Simulation summary

DFT-PBE predicts that Co2Si-type Ni2Ge has a lattice constant a of 5.148 Å, a lattice constant b of 3.838 Å, a lattice constant c of 7.286 Å, a density of 8.767 g/cm³, a mean distance to the nearest neighbour of 2.393 Å and a shortest distance from Ni to its first shell of neighbours of 2.376 Å.

DFT-PBEsol gives YSc7N8 in P2/m, #10 ((001) biaxial strain, ε = -1.5%) a lattice constant a of 5.453 Å, a lattice constant b of 3.147 Å, a lattice constant c of 10.66 Å, a density of 4.750 g/cm³, a mean distance to the nearest neighbour of 2.219 Å and a shortest distance from Y to its first shell of neighbours of 2.304 Å.

DFT-PBEsol predicts that LaB6 in Pm-3m, #221 (P = 7.5 GPa) has a lattice constant a of 4.078 Å, a density of 4.990 g/cm³, a mean distance to the nearest neighbour of 1.820 Å, a shortest distance from La to its first shell of neighbours of 2.996 Å, a longest distance from La to its first shell of neighbours of 2.996 Å and a change in volume of -3.795 %. In experiments on LaB6 (Pm-3m) at ambient pressure, the density is 4.73 g/cm³. In experiments on LaB6 (cubic hexaboride, Pm-3m) at ambient pressure, a = 4.156 Å.

DFT-PBEsol predicts that Ti5Al2C3 in R-3m (+2% uniaxial strain along [1-100]) has a lattice constant a of 3.090 Å, a lattice constant c of 48.00 Å, a density of 4.182 g/cm³, a mean distance to the nearest neighbour of 2.245 Å, a shortest distance from C to its first shell of neighbours of 2.060 Å and a longest distance from C to its first shell of neighbours of 2.203 Å. In experiments on unstrained Ti5Al2C3 (R-3m), a = 3.064, c = 48.23 Å (powder, X-ray diffraction).

DFT-PBEsol gives Li12Au4SO11 in Amm2, #38 (-0.75% strain applied along the [010] axis) a lattice constant a of 3.679 Å, a lattice constant b of 12.87 Å, a lattice constant c of 13.10 Å, a density of 5.781 g/cm³, a mean distance to the nearest neighbour of 1.947 Å and a shortest distance from Au to its first shell of neighbours of 1.985 Å.

DFT-r2SCAN gives Hf3TiN4 in Pm-3m, #221 (+0.5% strain applied along the [111] axis) a lattice constant a of 4.463 Å, a density of 11.95 g/cm³, a mean distance to the nearest neighbour of 2.231 Å, a shortest distance from Ti to its first shell of neighbours of 2.231 Å, a longest distance from Ti to its first shell of neighbours of 2.231 Å and a mean transverse strain of -0.150 %.

DFT-PBE gives B2 LiMg in Pm-3m, #221 (P = 3 GPa) a lattice constant a of 3.323 Å, a density of 1.413 g/cm³, a mean distance to the nearest neighbour of 2.878 Å, a shortest distance from Mg to its first shell of neighbours of 2.878 Å, a longest distance from Mg to its first shell of neighbours of 2.878 Å and a change in volume of -9.225 %.

PBE+U gives DyEu4Tl2In in I4/mcm, #140 a lattice constant a of 13.17 Å and a lattice constant c of 6.402 Å.

DFT-PBEsol gives HfTiSnSiO8 in I-4m2, #119 (P = 4 GPa) a lattice constant a of 6.457 Å, a lattice constant c of 6.404 Å, a density of 6.233 g/cm³, a mean distance to the nearest neighbour of 1.808 Å, a shortest distance from O to its first shell of neighbours of 1.631 Å and a longest distance from O to its first shell of neighbours of 1.914 Å.

DFT-PBEsol predicts that LuAlO3 in R3c, #161 ((0001) biaxial strain, ε = +1.6%) has a lattice constant a of 5.303 Å, a lattice constant c of 12.58 Å, a density of 8.130 g/cm³, a mean distance to the nearest neighbour of 1.958 Å, a shortest distance from Lu to its first shell of neighbours of 2.204 Å and a strain normal to the (0001) plane of -1.310 %. When unstrained LuAlO3 (perovskite, Pnma) is measured, the density is 8.3 g/cm³ (single crystal, Ce-activated).

DFT-PBE predicts that omega-Ti has a lattice constant a of 4.580 Å, a lattice constant c of 2.831 Å, a density of 4.636 g/cm³, a mean distance to the nearest neighbour of 2.707 Å, a shortest distance from Ti to its first shell of neighbours of 2.644 Å and a longest distance from Ti to its first shell of neighbours of 2.999 Å. When Ti (P6/mmm) is measured, a = 4.613, c = 2.825 Å (5.7 K, X-ray diffraction). When Ti (α, hcp, P63/mmc) is measured, the density is 4.506 g/cm³ (293 K).

DFT-PBE gives BaSrHf2O6 in I-42m, #121 ((110) biaxial strain, ε = -2%) a lattice constant a of 5.844 Å, a lattice constant c of 8.232 Å, a density of 8.011 g/cm³, a mean distance to the nearest neighbour of 2.196 Å, a shortest distance from Hf to its first shell of neighbours of 2.052 Å and a longest distance from Hf to its first shell of neighbours of 2.123 Å.

DFT-PBE predicts that SrTiO3 in Amm2 (+1% biaxial strain in the (010) plane) has a lattice constant a of 3.969 Å, a lattice constant b of 5.564 Å, a lattice constant c of 5.668 Å, a density of 4.868 g/cm³, a mean distance to the nearest neighbour of 2.062 Å and a shortest distance from Sr to its first shell of neighbours of 2.690 Å. Experimentally, unstrained SrTiO3 (Pm-3m) has a density of 5.1 g/cm³.

DFT-PBE predicts that Cu3Al5 in Pm, #6 (+1% strain applied along the [100] axis) has a lattice constant a of 4.625 Å, a lattice constant b of 2.784 Å, a lattice constant c of 9.180 Å, a density of 4.649 g/cm³, a mean distance to the nearest neighbour of 2.638 Å and a shortest distance from Al to its first shell of neighbours of 2.564 Å.

DFT-PBEsol gives Ta3WVC5 in Imm2, #44 a lattice constant a of 3.089 Å, a lattice constant b of 4.372 Å, a lattice constant c of 15.47 Å, a density of 13.32 g/cm³ and a mean distance to the nearest neighbour of 2.167 Å.

DFT-PBEsol predicts that GeSiS4 in I-4, #82 ((001) biaxial strain, ε = +2%) has a lattice constant a of 5.654 Å, a lattice constant c of 8.605 Å, a density of 2.764 g/cm³, a mean distance to the nearest neighbour of 2.153 Å, a shortest distance from Si to its first shell of neighbours of 2.136 Å and a longest distance from Si to its first shell of neighbours of 2.136 Å.

DFT-PBE gives PbSi2Ge3 in I-4m2 (I-4m2 order) a lattice constant a of 4.118 Å, a lattice constant c of 17.92 Å, a density of 5.259 g/cm³ and a mean distance to the nearest neighbour of 2.504 Å.

DFT-PBEsol predicts that Co15Al4 in P4/mmm, #123 ((001) biaxial strain, ε = -3%) has a lattice constant a of 3.439 Å, a lattice constant c of 17.86 Å, a density of 7.797 g/cm³, a mean distance to the nearest neighbour of 2.404 Å, a shortest distance from Al to its first shell of neighbours of 2.432 Å and a longest distance from Al to its first shell of neighbours of 2.531 Å.

PBE+U gives Cu3VI6O18 in P-1, #2 a lattice constant a of 6.799 Å, a lattice constant b of 6.955 Å and a lattice constant c of 9.900 Å.

DFT-PBE predicts that Cr4GaAlC2 in P-6m2 has a lattice constant a of 2.853 Å, a lattice constant c of 12.62 Å, a density of 6.139 g/cm³, a mean distance to the nearest neighbour of 2.136 Å, a shortest distance from Al to its first shell of neighbours of 2.670 Å and a longest distance from Al to its first shell of neighbours of 2.853 Å.

DFT-PBEsol gives Cu2NF in P-4m2 a lattice constant a of 2.875 Å, a lattice constant c of 5.543 Å, a density of 5.801 g/cm³ and a mean distance to the nearest neighbour of 1.930 Å.

rev-vdW-DF2 gives PbGeMo2Te6 in R3, #146 ((0001) biaxial strain, ε = +3%) a lattice constant a of 7.462 Å, a lattice constant c of 18.90 Å, a density of 6.765 g/cm³, a mean distance to the nearest neighbour of 2.786 Å, a shortest distance from Pb to its first shell of neighbours of 3.075 Å and a longest distance from Pb to its first shell of neighbours of 3.589 Å.

DFT-PBE predicts that GeSi2N4 in R3m, #160 (+3% strain applied along the [0001] axis) has a lattice constant a of 5.604 Å, a lattice constant c of 14.26 Å, a density of 4.749 g/cm³, a mean distance to the nearest neighbour of 1.873 Å, a shortest distance from Si to its first shell of neighbours of 1.808 Å and a longest distance from Si to its first shell of neighbours of 1.948 Å.

DFT-PBEsol predicts that Zn4S3O in Cm, #8 has a lattice constant a of 13.46 Å, a lattice constant b of 3.666 Å, a lattice constant c of 6.291 Å, a density of 4.515 g/cm³, a mean distance to the nearest neighbour of 2.150 Å and a β of the conventional cell of 117.7 °.